Calculated properties

Compound, Symmetry, System, Method, Remark, Result, experiment
orthorhombic ZnGeO2, P212121, -, r²SCAN, -, energy of formation -1.49 eV/atom, -
CuTiTeO5, P212121, -, r2SCAN+rVV10, -, calculated least direct gap 1.61 eV, -
trigonal GaRhMn (01-12) surface, P3m1, -, r²SCAN, -, surface energy 1.51 J/m2, -
AlO(OH), Pmn21, -, HSE06, -, calculated band gap 7.86 eV, -
Ni2SnRuO6, R-3m, -, r2SCAN+U+rVV10, -, volume 11.1 Å³/atom, -
alpha-MoSi2, I4/mmm, -, r²SCAN, -, shear modulus 196.3 GPa; Young's modulus 454 GPa, "shear modulus = 191 GPa, Young's modulus = 407 GPa (ceramic, sintered)"
rocksalt ScSb, Fm-3m, -, r2SCAN+rVV10, -, volume 25.1 Å³/atom, volume = 24.87 Å³/atom (diffraction)
tetragonal Os2SrAs2, I4/mmm, -, r²SCAN, -, density 10.15 g/cm³; energy above competing phases 191 meV/atom; cohesive energy 5.17 eV/atom; states at Fermi level 0.45 per eV per atom, -
tetragonal BeMgS2, I-42d, -, r2SCANh, -, net moment 0.00 μB/atom, -
chalcopyrite MgSiN2, I-42d, -, r2SCAN+rVV10, -, density 3.17 g/cm³; energy above competing phases 33 meV/atom; cohesive energy 5.45 eV/atom, "MgSiN2 (Pna21): density = 3.12 g/cm³ (X-ray density, X-ray powder diffraction)"
Mn2NbSn, Fm-3m, (210) surface, r²SCAN, -, work function 4.03 eV, -
tetragonal Zr2ThBaON4, P4/mmm, -, r²SCAN, -, volume 15.6 Å³/atom, -
hexagonal Mn3Ge (30-31) surface, P63/mmc, -, r²SCAN, -, surface energy 1.31 J/m2, -
tetragonal FeMnZr, P-4m2, -, r²SCAN, -, shear modulus 75 GPa; Young's modulus 182 GPa, -
tetragonal NiRb3O2, P41212, -, r²SCAN, the magnetic order is undecided, net moment 0.17 μB/atom, -
orthorhombic Ti2Hf5B2, Pmma, -, r²SCAN, -, volume 17.3 Å³/atom, -